Computed values

At the r2SCAN meta-GGA level, Sn₄Cu₂Rh (R-3m, #166) shows a principal component of the electric field gradient at the rhodium site of -4.20 ×10²¹ V/m², a ηQ(Rh) of 0.00, a principal component of the electric field gradient at the copper site of -2.79 ×10²¹ V/m², a ηQ(Cu) of 0.00, a modulus of the copper nuclear quadrupole coupling e²Qq/h of 14.8 MHz and a maximum copper nuclear quadrupole resonance (NQR) frequency of 7.42 MHz.
According to r2SCAN+U, NaFeF3 (Pnma) has a max. atomic-sphere spin moment ms of 3.44 Bohr magnetons, a splitting between spin-up and spin-down bands averaged over the top 1 eV of filled states of 0.003 eV, an average spin splitting within 1 eV above the conduction band minimum of 0.003 eV and an altermagnetic stabilisation energy, min E_other − min EAM of 3.7 meV per magnetic atom. When NaFeF3 (Pnma) is measured, the ordered moment is 4.246 μB (for Fe, 2 K, neutron powder diffraction).